Computed values

HSE run on (100) orthorhombic AlSi2Zr2 surface (Immm, orthorhombic), 7.7 Å thick film finished: WF = 4.23 eV
r²SCAN run on Pt2Pd3Cu (P4/mmm), (101) surface, 10.7 Å film finished: WF = 4.90 eV
GGA-PBEsol run on (110) cubic GeHfRu2 surface (Fm-3m, cubic), 4.4 Å thick film finished: WF = 4.25 eV
GGA-PBEsol run on CoCu4, thin (0001)-oriented layer, film thickness ~10 Å, {111}-oriented with respect to the parent cubic axes finished: WF = 4.93 eV
HSE run on Co3Ru2, thin (001)-oriented layer, film thickness ~13 Å, {110}-oriented with respect to the parent cubic axes (remark: doubtful) finished: WF = 4.10 eV
HISS run on ScAsTe (Pnma), (010) surface, 9.7 Å film finished: WF = 4.91 eV
GGA-PBEsol run on (100) monoclinic Ag3Au8 surface (C2/m, monoclinic), 13.2 Å thick film finished: WF = 4.97 eV
GGA-PBEsol run on (311) Cu3Au-type Pt3Ti surface, 5.9 Å thick film finished: WF = 4.89 eV; vs experiment: Pt3Ti (Pm-3m): work function 5.02 eV (single crystal, (111) face, ultraviolet photoelectron spectroscopy)